1. ordered Mg0.75Hg0.25Te [R3m]: PBE heat of formation -0.69 eV per atom
2. ordered CdSe0.4Te0.6 [R3m]: PBE0 calculated band gap 1.55 eV; vs expt.: CdSe0.4Te0.6 (alloy): band gap 1.32 eV (minimum of gap versus composition)
3. CuAu-ordered GaAs0.5Sb0.5 [P-4m2]: PBEsol bulk modulus B 58 GPa
4. hexagonal Na3Bi [P63/mmc]: rVV10 calculated band gap 0.00 eV; vs expt.: Na3Bi (6-layer polytype, P63/mmc): band gap 0.07 eV (film, 4 layers, 4.5 K, scanning tunnelling spectroscopy)
5. SnSSe, 2D form: r2SCAN (remark: doubtful) CBM depth below vacuum 5.44 eV
6. ordered In0.5Ga0.5As [P3m1], +1.5% equibiaxial strain in (11-20), other strain components zero: r2SCAN ⟨dNN⟩ 2.531 Å, shortest In nearest-neighbour distance 2.613 Å, longest In bond length in the first coordination shell 2.682 Å
7. AgCu [P3m1], -2.25% isotropic strain within the (11-20) plane: AM05 D(E) averaged from about 0.2 eV below to about 0.2 eV above EF 0.287 states/eV per atom, avg. Fermi velocity vF 11.04 10⁵ m/s
8. In3AlGa2P6 [P31m]: PBEsol (remark: doubtful) orientationally averaged electronic relative permittivity εr,∞ 10.24, directionally averaged long-wavelength refractive index 3.200